Calculated properties

AuPO2 (space group R-3m, #166) by PBEsol (remark: doubtful) => density of states N(E) averaged over approximately E_F ± 0.2 eV 0.102 states/eV per atom
Cu2Sc (space group I4/mmm, #139), P = 10 GPa by PBEsol => density of states N(E) averaged over approximately E_F ± 0.2 eV 0.369 states/eV per atom, average electron speed at the Fermi level 5.132 10⁵ m/s, T_m 1373 K; vs expt.: Cu2Sc (I4/mmm) at ambient pressure: melting point 1263 K
C1b SnPtMn by PBEsol => density of states N(E) averaged over approximately E_F ± 0.2 eV 0.651 states/eV per atom, average electron speed at the Fermi level 5.179 10⁵ m/s, spin polarization ratio near the Fermi energy -23.95 %, maximum atom-resolved spin moment 3.669 μB; vs expt.: ordered moment 3.52 μB (cubic half-Heusler, for Mn, 2 K, powder neutron diffraction)
WGeSi (space group Cm, #8) by PBEsol => density of states N(E) averaged over approximately E_F ± 0.2 eV 0.159 states/eV per atom
TaWCrP3 (space group P3m1) by r2SCAN => density of states N(E) averaged over approximately E_F ± 0.2 eV 0.526 states/eV per atom
SnNbPb2O6 (space group P4mm, #99) by WC => density of states N(E) averaged over approximately E_F ± 0.2 eV 0.137 states/eV per atom
NbHfN2 (space group P-6m2, #187) by r2SCAN+rVV10 => density of states N(E) averaged over approximately E_F ± 0.2 eV 0.412 states/eV per atom, average electron speed at the Fermi level 3.565 10⁵ m/s
fluorite-type CoSi2 by r2SCAN => density of states N(E) averaged over approximately E_F ± 0.2 eV 0.321 states/eV per atom, average electron speed at the Fermi level 7.903 10⁵ m/s
Heusler Rh2CuSn (space group Fm-3m) by WC => density of states N(E) averaged over approximately E_F ± 0.2 eV 0.404 states/eV per atom, average electron speed at the Fermi level 5.039 10⁵ m/s
NbMoN2 (space group P3m1), +2.25% shear strain between [1-100] and [0001] by r2SCAN => density of states N(E) averaged over approximately E_F ± 0.2 eV 0.311 states/eV per atom, strain-induced change in total energy 3.893 meV atom⁻¹, shear stress 5.309 GPa
Al2Ni2CoTi (space group P3m1, #156), (0001) biaxial strain, ε = +3% by r2SCAN => density of states N(E) averaged over approximately E_F ± 0.2 eV 0.797 states/eV per atom
MoNb2N3 (space group P-6m2, #187), fixed W2MoN3 cell by PBEsol => density of states N(E) averaged over approximately E_F ± 0.2 eV 0.353 states/eV per atom, Drude plasma energy ħω_p averaged over directions 4.384 eV, bare in-plane plasma frequency ω_p,ab 4.504 eV, Drude plasma energy ħω_p along the c axis 4.132 eV, orientation-averaged ρλ product 12.41 10⁻¹⁶ Ω m², ab-plane ρ × λ 11.64 10⁻¹⁶ Ω m²
rock-salt TiN (space group Fm-3m) by PBEsol => density of states N(E) averaged over approximately E_F ± 0.2 eV 0.403 states/eV per atom, average electron speed at the Fermi level 7.320 10⁵ m/s, Hill-averaged shear modulus G_H 201.0 GPa, Hill Young's modulus E_H 493.1 GPa, elastic tensor component C11 641.9 GPa, elastic tensor component C12 130.5 GPa; vs expt.: shear modulus 176.2 GPa, Young's modulus 343 GPa, C11 625 GPa (cubic), C12 165 GPa (cubic)
TiAl (space group P4/nmm), -1% uniaxial strain along [100] by r2SCAN => density of states N(E) averaged over approximately E_F ± 0.2 eV 0.900 states/eV per atom, average electron speed at the Fermi level 2.612 10⁵ m/s, strain-induced change in total energy 1.019 meV atom⁻¹, σ_uniaxial (tensile > 0) -1.677 GPa
Sc2CO (space group R-3m, #166), (0001) biaxial strain, ε = +0.8% by LDA (VWN) => density of states N(E) averaged over approximately E_F ± 0.2 eV 0.076 states/eV per atom
Sc2ZrAs2Se2 (space group Pmmm), +3% biaxial strain in the (010) plane by LDA => density of states N(E) averaged over approximately E_F ± 0.2 eV 0.448 states/eV per atom
L12 MnNi3 by PBEsol => density of states N(E) averaged over approximately E_F ± 0.2 eV 1.149 states/eV per atom, average electron speed at the Fermi level 2.380 10⁵ m/s, spin polarization ratio near the Fermi energy 12.45 %, maximum atom-resolved spin moment 3.067 μB; vs expt.: ordered moment 3.18 μB (powder, for Mn, ordered, W = 0.905, neutron diffraction)
dhcp Cu by PW91 => density of states N(E) averaged over approximately E_F ± 0.2 eV 0.316 states/eV per atom
SnAuCuPd (space group Pmm2, #25), (100) biaxial strain, ε = -3.6% by PBE => density of states N(E) averaged over approximately E_F ± 0.2 eV 0.354 states/eV per atom, strain-induced change in total energy 23.68 meV atom⁻¹, ⟨σ_∥⟩ (tension positive) -6.901 GPa
MoW2Nb2 (space group I4/mmm, #139), (001) biaxial strain, ε = +3% by LDA => density of states N(E) averaged over approximately E_F ± 0.2 eV 0.565 states/eV per atom, strain-induced change in total energy 42.55 meV atom⁻¹, ⟨σ_∥⟩ (tension positive) 13.72 GPa
In2Sn2AgAu (space group P-6m2, #187) by PBE (remark: doubtful) => density of states N(E) averaged over approximately E_F ± 0.2 eV 0.370 states/eV per atom
HfSi2N3 (space group I4/mmm, #139) by PBEsol => density of states N(E) averaged over approximately E_F ± 0.2 eV 0.444 states/eV per atom
Ni5Y (space group P6/mmm, #191), (0001) biaxial strain, ε = +2% by PBEsol => density of states N(E) averaged over approximately E_F ± 0.2 eV 1.095 states/eV per atom, spin polarization ratio near the Fermi energy -20.79 %, maximum atom-resolved spin moment 0.319 μB, strain-induced change in total energy 9.525 meV atom⁻¹, ⟨σ_∥⟩ (tension positive) 5.698 GPa
Ti4VCN4 (space group Immm) by r2SCAN => density of states N(E) averaged over approximately E_F ± 0.2 eV 0.459 states/eV per atom
FePt4Ni3 (space group P4mm) by r2SCAN => density of states N(E) averaged over approximately E_F ± 0.2 eV 0.904 states/eV per atom, spin polarization ratio near the Fermi energy -61.01 %, maximum atom-resolved spin moment 3.300 μB
ZrHf4N5 (space group I4/mmm) by r2SCAN => density of states N(E) averaged over approximately E_F ± 0.2 eV 0.289 states/eV per atom
NbSiC2 (space group R3m, #160) by r2SCAN => density of states N(E) averaged over approximately E_F ± 0.2 eV 0.430 states/eV per atom, average electron speed at the Fermi level 3.524 10⁵ m/s
BiO2 (space group P4_2/mnm, #136), P = 4 GPa by r2SCAN => density of states N(E) averaged over approximately E_F ± 0.2 eV 0.346 states/eV per atom
AgNbZrLi (space group Pmm2, #25), fixed LiZrNbCu cell by PBE => density of states N(E) averaged over approximately E_F ± 0.2 eV 0.844 states/eV per atom
cubic FeKO2 (space group Fd-3m, #227), fixed KAlO2 cell by PBEsol => density of states N(E) averaged over approximately E_F ± 0.2 eV 0.491 states/eV per atom, spin polarization ratio near the Fermi energy -40.56 %, maximum atom-resolved spin moment 2.081 μB; vs expt.: unstrained FeKO2 (Pbca): ordered moment 3.91 μB (for Fe)
NiCoGeSi (space group Pmm2, #25), +2.4% [001] uniaxial strain by WC => density of states N(E) averaged over approximately E_F ± 0.2 eV 0.520 states/eV per atom, average electron speed at the Fermi level 3.131 10⁵ m/s
NbCuAg2O4 (space group P-6m2, #187), fixed Na2CuNbO4 cell by PBEsol (remark: doubtful) => density of states N(E) averaged over approximately E_F ± 0.2 eV 0.295 states/eV per atom